Calculated properties

| Crystal | Space group | System | Method | Remark | Result | expt. |
|---|---|---|---|---|---|---|
| Cr3MnGaAl | P4mm | - | PET-OMat-S (machine-learned potential) | - | shear modulus (Hill average) 98.05 GPa; Young's modulus (Hill average) 242.3 GPa; elastic constant C11 265.0 GPa; elastic constant C12 100.8 GPa; elastic constant C13 97.49 GPa; elastic constant C33 252.8 GPa | - |
| Al₃P₂As (100) surface | Imm2 | 11.8 Å slab | HSE06@PBE | - | calculated band gap 1.9 eV | - |
| ZnBe₃S₂Se₂ (11-20) surface | R3m | 7.2 Å slab | HSE06 | - | ionization potential 6.6 eV | - |
| ordered Ga₀.₅Al₀.₅As (110) surface | Pmn2₁ | 3.6 Å slab | PBEsol | - | electron affinity 4.8 eV | - |
| moncheite (platinum ditelluride) | - | (10-10)-oriented surface, 10.5 Å slab | PBE | - | work function 4.4 eV | PtTe2 (1T, P-3m1): work function = 4.65 eV (single crystal, (001) face, ultraviolet photoelectron spectroscopy) |
| SnTiS₂Se₂ | C2/m | - | LDA | - | density of states within about 0.2 eV of the Fermi level 0.299 states/eV per atom; shear modulus (Hill average) 20.63 GPa; Young's modulus (Hill average) 53.14 GPa; Poisson's ratio (Hill average) 0.288 | - |
| alpha-ThSi2-type lanthanum disilicide (100) surface | - | 4.3 Å slab | PBE | doubtful: it includes the strain energy of another functional's geometry | surface energy 1.0 J/m² | - |
| CuNi₂ | P-3m1 | - | PBE | - | calculated band gap 0.0 eV | - |